Calculated properties

## zinc-blende HfC
PBE results
cell volume per atom: 16 Å3/atom

## ordered Mg0.5Zn0.5O [#160], under 8 GPa
GW (G₀W₀@PBE) results
computed bandgap: 3.6 eV
expt.: Mg0.5Zn0.5O (alloy, P63mc): band gap 4.5 eV (film)

## MgCd2BeS4 [P3m1]
PBE results
me*: 0.21 mₑ

## CrTi4N5 [#166]
WC results
magnetization M: 0.2 μB per atom

## SiGe [R-3m], -1% biaxial strain in the (0001) plane
PBE results
lowest optical-branch frequency at the BZ center (negative for an imaginary mode): 84.53 cm^-1

## Al2TaNbN4O2 [P1], -1.6% uniaxial strain along [100]
PBE results
longest N bond length in the first coordination shell: 1.973 Å
average lateral strain: 0.429 %

## Ag2BaSe2 [#139]
PBEsol results
cell volume per atom: 24 Å3/atom

## Hf2ZrTiO8 [Pm], +1.6% uniaxial strain along [010], other dimensions held
PBEsol results
average nearest-neighbor distance: 2.021 Å
shortest Ti nearest-neighbour distance: 1.936 Å
longest Ti bond length in the first coordination shell: 2.325 Å